Calculated properties

Within PET-MAD-S 1.6 (machine-learned potential), Pt4Pd5 (I4/mmm) (at 6 GPa) is found to have a mean atomic volume of 14.9 A^3/atom.
Within CHGNet 0.3.0 (machine-learned potential), Sr4Ag3Sn (Pmm2, orthorhombic) ((001) in-plane biaxial strain of +3%) is found to have an energy relative to the unstrained structure of 5.828 meV per atom and an avg. in-plane stress (+ = tension) of 0.990 GPa.
MnFe3Pd3Ni (Pmm2, orthorhombic) was studied in PBEsol+DMFT, where its maximum long-time d-shell magnetic moment in the paramagnetic phase equals 3.791 μB and its highest instantaneous on-site magnetic moment of the d electrons equals 3.905 μB.
Within r2SCAN, Co2B (I4/mcm) (spins ferromagnetic) is found to have a total magnetic moment per atom of 0.89 Bohr magnetons per atom. Experimentally, Co2B (I4/mcm) has a net moment of 0.54 μB/atom (at a low temperature, by magnetometry, on a single crystal).
NbAg3 (Fm-3m, cubic) was studied in MACE-MPA-0 (machine-learned potential), where its heat of formation equals 0.37 eV/atom.
TaNb2MoC4 (P-1, triclinic) (chemically ordered, P-1) was studied in HSE06 (remark: doubtful: the cells may differ in a second way, such as a distortion that only some of them made, so their differences needn't come from the stated change), where its density of states N(E) averaged over approximately EF ± 0.4 eV equals 0.227 states/eV per atom.
HfFe2Al (Fm-3m, cubic) (+2% axial strain in the [110] direction) was studied in PBEsol, where its density of states N(E) averaged over approximately EF ± 0.2 eV equals 1.024 states/eV per atom, its avg. Fermi velocity vF equals 2.053 10⁵ m/s, its spin polarization near EF equals -72.50 %, its largest single-site spin moment (m_max) equals 0.517 μB, its energy relative to the unstrained structure equals 4.244 meV per atom and its uniaxial tensile stress (negative in compression) equals 5.127 GPa.
Within PET-OMat-S (machine-learned potential), Ta2CoMo6 (C2/m) is found to have a mean atomic volume of 15.8 A^3/atom.
Within PBEsol, UCuSn (P6_3/mmc, hexagonal) ((0001) in-plane biaxial strain of +1%) is found to have a total magnetic moment per atom of 0.85 Bohr magnetons per atom.
Within PET-OMAD-S (machine-learned potential), KHgTlCl6 (P312, trigonal) (remark: without LO-TO splitting) is found to have a highest-frequency Γ mode without LO–TO splitting of 240 cm^-1.
TiWO5 (C2/c) was studied in SevenNet-0 (machine-learned potential), where its min. optical phonon freq. at Γ (imag. as negative) equals -49.11 cm^-1.
Within PET-OMat-S (machine-learned potential), PdZnO2 (R-3m, rhombohedral) (remark: without LO-TO splitting) is found to have a highest-frequency Γ mode without LO–TO splitting of 633 cm^-1.